GGA-PBE run on GeO6Si2 (space group #5), -1.2% strain applied along the [100] axis (remark: doubtful) finished: directionally averaged hole effective mass (harmonic mean) = 3.594 m_e
HSE06+D3(BJ) run on 4H-silicon carbide, under 9 GPa finished: calculated minimum direct band gap = 4.433 eV [experiment: SiC (3C, F-43m) at ambient pressure: smallest direct gap = 5.8 eV (X5v-X1c critical point transition, assigned with band calculation, reflectivity)]
r²SCAN run on Au2InSb (space group #123) (remark: doubtful: it includes the strain energy of another functional's geometry) finished: E_form = 0.08 eV per atom
GGA-PBE run on AlLuO3 (space group #156), at the lattice parameters of ScLuO3 (remark: without LO-TO splitting) finished: highest phonon wavenumber at q = 0 (without LO–TO splitting) = 731 cm⁻¹
GGA-PBE run on O4VW (space group #51) finished: atomic volume = 17.5 Å³ per atom
r²SCAN run on Cd3Y (space group #225), under 3 GPa (remark: without LO-TO splitting) finished: highest phonon wavenumber at q = 0 (without LO–TO splitting) = 170 cm⁻¹
MACE-MPA-0+D3(BJ) (machine-learned potential) run on diopside (calcium magnesium metasilicate), ε_biax = -1% in the (001) plane finished: atomic volume = 10.9 Å³ per atom [experiment: unstrained CaMgSi2O6 (C2/c): volume = 10.98 Å³/atom (diffraction)]
GGA-PBE run on Ag3Fe3Ga2 (space group #47) finished: maximum first-shell Ga–neighbour separation r_max = 2.911 Å
PET-OMat-S (machine-learned potential) run on lithium orthotantalate (space group #31), -0.5% strain applied along the [001] axis finished: atomic volume = 11.6 Å³ per atom [experiment: unstrained Li3TaO4 (C2/c): volume = 9.39 Å³/atom (diffraction)]
SevenNet-l3i5 (machine-learned potential) run on Y3CCl5 (space group P-62m) finished: E_form = -1.19 eV per atom
revTPSS run on Na7Pt4Sb (space group #146) finished: near-Fermi-level density of states (DOS, window half-width ≈ 0.4 eV) = 0.326 states/eV per atom
SevenNet-l3i5 (machine-learned potential) run on MnCoNi6 (space group P4/mmm), -1% uniaxial strain along [001] finished: strain energy Es = 0.470 meV/atom, uniaxial stress (+ tensile, − compressive) = -1.341 GPa